DFT results

compound; space group; case; experiment; method; remark; result
Sn3Ge4Si3; Cm, no. 8; under biaxial strain of -1% in the (001) plane; -; PBEsol; -; V/N 24.6 Å3/atom
LiNiGa2; Fm-3m; -; -; LDA; -; heat of formation -0.45 eV/atom
WMoN2; Pmm2, no. 25; under biaxial strain of +0.5% in the (010) plane; -; LDA; -; "electronic density of states near the Fermi level (within about 0.2 eV) 0.503 states/eV per atom; ⟨vF⟩ 5.693 10⁵ m/s; elastic strain energy 0.819 meV/atom; ⟨σ∥⟩ (tension positive) 3.373 GPa"
Hf2ZrSe6; P-3m1, no. 164; under biaxial strain of +1.6% in the (0001) plane; -; r2SCAN+rVV10; -; calculated energy band gap 0.48 eV
GePb4C5; R3m, no. 160; -; -; r2SCAN+rVV10; -; electronic density of states near the Fermi level (within about 0.2 eV) 0.271 states/eV per atom
Ni2PAs; P-6m2; +1% biaxial strain in the (0001) plane; -; PBEsol; -; (0001) out-of-plane strain -0.887 %
IrNiGe4; I4/mcm, no. 140; -; -; PBE; -; max. atomic spin moment ms 0.000 μB
MnFe3; Pmm2, no. 25; (010) plane strained biaxially by +1.6%, remaining dimensions unchanged; -; PW91; -; "electronic density of states near the Fermi level (within about 0.2 eV) 1.144 states/eV per atom; ⟨vF⟩ 2.974 10⁵ m/s; elastic strain energy 9.608 meV/atom; ⟨σ∥⟩ (tension positive) 9.578 GPa"
SiGe; P6_3/mmc, no. 194; +2.4% strain along the [11-20] axis, no transverse cell relaxation; -; PET-OMat-S (machine-learned potential); -; "elastic strain energy 5.442 meV/atom; applied uniaxial stress (σ > 0 for tension) 3.258 GPa"
CuAu-type copper indium diselenide; -; under biaxial strain of -1% in the (001) plane; unstrained CuInSe2 (I-42d): volume = 24.29 Å³/atom (diffraction); PBEsol+D3; -; V/N 23.9 Å3/atom
Ge4S2SeTe; Pm; +3% biaxial strain in the (001) plane, other dimensions held; -; LDA; -; calculated energy band gap 0.52 eV
Au4NiIn2Sn; Pmm2, no. 25; -; -; PBE; doubtful; electronic density of states near the Fermi level (within about 0.2 eV) 0.510 states/eV per atom
HfZrRe2Si2; Pm, no. 6; -; -; SevenNet-0 (machine-learned potential); without LO-TO splitting; highest Γ-point phonon frequency 434 cm-1
GaAl4As5; R3m; +2.4% biaxial strain in the (0001) plane; -; PET-MAD-S 1.6 (machine-learned potential); -; V/N 23.8 Å3/atom
TaWMo6; Pm, no. 6; under biaxial strain of +1% in the (001) plane; -; EAM (force field); -; "elastic strain energy 4.343 meV/atom; ⟨σ∥⟩ (tension positive) 4.321 GPa"
Hf4CN2; Cccm; -; -; PET-OMat-S (machine-learned potential); -; K0 217 GPa
TaTi3Si4; Pm, no. 6; -; -; PBE; doubtful: it includes the strain energy of another functional's geometry; heat of formation -0.69 eV/atom
CaCdF4; R-3m; +2.25% biaxial strain in the (10-10) plane, other dimensions held; -; PET-OMat-S (machine-learned potential); -; "elastic strain energy 7.971 meV/atom; ⟨σ∥⟩ (tension positive) 3.862 GPa"
rutile stannic oxide; -; -; band gap = 3.7 eV (rutile, 0 K); GW (G0W0 from PBEsol); -; calculated minimum vertical band gap 2.568 eV
gray selenium (Se); -; -0.75% uniaxial deformation along [11-20]; unstrained Se (trigonal, P3121): highest zone-centre phonon = 233 cm⁻¹ (vibrational spectroscopy); PBE+D3(BJ); without LO-TO splitting; highest Γ-point phonon frequency 203 cm-1
Ta6NbC7; Immm; -1% biaxial strain in the (010) plane; -; r2SCAN; -; "distance from tantalum to the furthest atom in its first coordination sphere 2.241 angstrom; (010) out-of-plane strain 0.295 %"
titania-B; -; under biaxial strain of -3% in the (001) plane; "TiO2 (C2/m): a = 12.197, b = 3.754, c = 6.535 Å (on the paper's own axes); unstrained TiO2 (TiO2(B), monoclinic, C2/m): density = 3.73 g/cm³"; PBEsol; -; "unit-cell parameter a 11.81 angstrom; lattice constant b 3.622 angstrom; unit cell dimension c 6.708 angstrom; calculated density 3.853 g/cc; average distance from each atom to its closest neighbor 1.829 angstrom; shortest Ti–neighbor distance in the first coordination shell 1.765 angstrom"
Al2AsSb; P3m1, no. 156; +1.5% uniaxial deformation along [1-100]; -; PBE; doubtful: the gap is so narrow that the bands may be crossed or inverted; calculated energy band gap 0.13 eV
TaNbO5; C2/m, no. 12; under 6 GPa pressure; -; vdW-DF; -; calculated energy band gap 2.02 eV